First-principles data

| Formula | Symmetry | Case | expt. | Theory | Remark | Result |
|---|---|---|---|---|---|---|
| intermetallic CuInSn | F-43m | - | - | LAK | - | density of states within about 0.2 eV of the Fermi level 0.314 states/eV per atom; mean Fermi velocity 11.66 10⁵ m/s |
| Ti3Ru3IrPt2Sn3 | Imm2 | - | - | HSE06 | doubtful: the average over energy may be far from the value at the Fermi level itself, and can even change the other way | density of states within about 0.4 eV of the Fermi level 0.226 states/eV per atom |
| intermetallic ZnAu | P4/mmm | on the lattice of TaAu | - | PET-OMat-S (machine-learned potential) | - | shear modulus (Hill average) 6.78 GPa; Young's modulus (Hill average) 19.74 GPa; elastic constant C11 95.10 GPa; elastic constant C12 60.81 GPa; elastic constant C13 64.24 GPa; elastic constant C33 83.26 GPa |
| intermetallic CrPt4 | P-1 | -3.6% biaxial strain in the (100) plane, other dimensions held | - | LDA | - | density of states within about 0.4 eV of the Fermi level 1.093 states/eV per atom; largest spin moment on one atom 1.531 μB |
| beryllium copper titanium telluride (BeCu2TiTe4) | I-4 | - | - | PBEsol | - | mean electron mass 0.75 m_e |
| intermetallic Hf6ZnBi2 | P-62m | - | - | r2SCAN | - | bulk modulus 115 GPa |
| rubidium aluminum gallium sulfide (Rb2AlGaS4) | C2 | - | - | PBEsol | - | lattice constant a 12.20 Å; lattice constant b 6.992 Å; lattice constant c 5.868 Å; density 2.626 g/cm³; mean distance to the nearest neighbour 2.532 Å |
| AgSeO2F | P21/m | - | - | LDA | doubtful: it includes the strain energy of another functional's geometry | energy of formation -0.74 eV/atom |
| gold copper silicide (Au3Cu4Si) | P4/mmm | - | - | rSCAN | - | density of states within about 0.2 eV of the Fermi level 0.281 states/eV per atom |
| Cu2HfSSe2 | C2/m | +1.2% uniaxial strain along [010] | - | PBEsol | - | computed band gap 0.57 eV |
| intermetallic Ta3Os | Pm-3n | +1.5% uniaxial strain along [110], other dimensions held | - | mBEEF | - | density of states within about 0.2 eV of the Fermi level 0.571 states/eV per atom; energy relative to the unstrained cell 4.496 meV/atom; uniaxial stress, positive in tension 5.983 GPa |
| Fe2P2O7 | C2/m | -0.5% uniaxial strain along [010] | - | PBEsol | doubtful: the gap is so narrow that the bands may be inverted | mean electron mass 8.80 m_e |
| Hf2FeCu | P4/mmm | - | - | r2SCAN | - | elastic constant C13 120.0 GPa; elastic constant C33 224.8 GPa; elastic constant C44 63.54 GPa; Poisson's ratio (Hill average) 0.319; longitudinal speed of sound in a polycrystal 4.450 km/s; transverse speed of sound in a polycrystal 2.294 km/s |
| intermetallic IrNi5CuPd | Immm | - | - | PBEsol | doubtful | net moment 0.26 μB/atom |
| C4H3BrN2 | P21/c | - | - | MS-B86bl | - | mean electron mass 4.23 m_e |
| chalcopyrite AgGaTe2 | - | -0.5% uniaxial strain along [110] | unstrained AgGaTe2 (I-42d): volume = 29.51 Å³/atom (diffraction) | PBEsol | - | volume 29.8 Å³/atom |